DFT results

[LAK] Si2Se3 (No. 162), on the lattice of Si2Te3: power reflection coefficient at 589 nm = 28.50 %, refractive index at a wavelength of 589 nm = 3.187, imaginary refractive index (589 nm) = 0.546, refractive index at a wavelength of 193 nm = 1.920, imaginary refractive index (193 nm) = 1.940
[rVV10] C14H10N2 (No. 14), at 0.5 GPa (remark: doubtful: the cell may not be fully relaxed; without LO-TO splitting): ω_max(Γ) = 3456 1/cm
[DFT (PBEsol)] Fe4PtMn3 (C2/m) (remark: doubtful): magnetic moment = 0.23 Bohr magnetons per atom
[DFT (r2SCAN)] Ba2TiRuO6 (No. 123), P4/mmm order with 67% unlike pairs (remark: doubtful): energy relative to the Fm-3m ordering = 25.91 meV atom⁻¹
[BEEF-vdW] SnSi7C2Ge6 (No. 160): theoretical band gap = 0.00 eV
[PET-MAD-S 1.6 (machine-learned potential)] MoPt4 (I4/m): bulk modulus B0 = 246 GPa
[r2SCAN+rVV10] Cu2CrSe4 (No. 121), +1% uniaxial strain along [001]: cell volume per atom = 22.0 A^3/atom
[DFT (r2SCAN)] Ba2CaF6 (No. 139): cell volume per atom = 16.8 A^3/atom
[rev-vdW-DF2] BSe (No. 166): heat of formation = -0.16 eV per atom
[SOGGA] Sc6Ru3Pd2 (No. 71): heat of formation = -0.57 eV per atom
[HSE12] Re3Ir (No. 221), +2% biaxial strain in the (001) plane: density of states N(E) averaged over approximately EF ± 0.2 eV = 0.450 states/eV per atom, Fermi-surface average of vF = 8.688 10⁵ m/s
[hybrid DFT (HSE06)] Pd3In2Sn3 (No. 166): bulk modulus B0 = 82 GPa
[CAM-B3LYP] Zn3SiO2F6 (No. 164): theoretical direct gap Eg,dir = 8.480 eV
[rVV10] CTe2 (No. 60) (remark: doubtful): average electron effective mass = 0.60 mₑ
[optPBE-vdW] VTe2 (P-6m2), no spin: cell volume per atom = 27.1 A^3/atom [observed: VTe2 (C2/m): volume = 24.47 Å³/atom (diffraction)]
[evGW0@r2SCAN] C7H4BrNS (P21), at 1.5 GPa: theoretical direct gap Eg,dir = 4.525 eV
[DFT (PBEsol)] Sr3Fe2O4F2 (I4/mmm): magnetic moment = 0.51 Bohr magnetons per atom
[rVV10] C6H9N3Se2 (No. 4): cell volume per atom = 12.9 A^3/atom
[HSE06+D3(BJ)] C10H18Br2N4S2Sn (No. 2) (remark: doubtful: the cell's symmetry or starting geometry may have kept it from a lower structure): theoretical band gap = 4.55 eV
[EAM (force field)] Zr3PtNiCuAl3 (No. 174): lowest zone-center optical phonon frequency (negative if imaginary) = 73.31 1/cm
[hybrid DFT (HSE06)] Hg2Mg3Se3Te2 (No. 8): cell volume per atom = 30.1 A^3/atom
[DFT (PBEsol)] Cu3PtZn (No. 15): cell volume per atom = 12.5 A^3/atom
[PET-MAD-S 1.6 (machine-learned potential)] Nb3Ru4Sn (R-3m) (remark: doubtful: the cell is unstable against strain in DFT): bulk modulus B0 = 183 GPa
[r2SCAN+rVV10] WSTe (No. 8): cell volume per atom = 22.0 A^3/atom
[DFT (PBEsol)] PbCrF6 (No. 225): bulk modulus B0 = 56 GPa
[hybrid DFT (HSE06)] Ba4GeBr10 (No. 87): theoretical direct gap Eg,dir = 4.059 eV
[hybrid DFT (HSE06)] AuBGeS4 (I-4), on the lattice of AgBGeS4 (remark: doubtful): average electron effective mass = 0.22 mₑ
[DFT (r2SCAN)] Ga3Al2As5 (I-4m2), +2% biaxial strain in the (001) plane, other dimensions held: strain energy = 8.996 meV atom⁻¹, half-trace of the in-plane stress tensor (compression negative) = 3.111 GPa
[DFT (PBEsol)] MgScInSiO6 (No. 146) (remark: doubtful): harmonic mean of the directional hole effective masses = 2.824 mₑ
[hybrid DFT (HSE06)] In2AsPS6 (No. 47): heat of formation = -0.18 eV per atom
[hybrid DFT (HSE06)] Ge2Sn2Se3Te (No. 99): theoretical band gap = 0.52 eV
[HSE06+D3(BJ)] Sr3Bi2Se6 (No. 166), +2.4% uniaxial strain along [1-100], other dimensions held: theoretical band gap = 1.24 eV